Crystal  Symmetry  System  Functional  Remark  Highest phonon wavenumber at q = 0 (without LO–TO splitting) [cm^-1]  lab value
CaCu2Al intermetallic  P63/mmc  -  PBEsol  without LO-TO splitting  342  -
La2RuCu3 intermetallic  R-3m  -  PBEsol  without LO-TO splitting  220  -
BaB2ZrO6  R-3  -  PBEsol  without LO-TO splitting  1240  -
A-type lanthanum(III) oxide  -  ε = +3% along [11-20], all other strain components zero  PBEsol  without LO-TO splitting  429  unstrained La2O3 (P-3m1): highest zone-centre phonon = 408 cm⁻¹ (single crystal, Raman spectroscopy)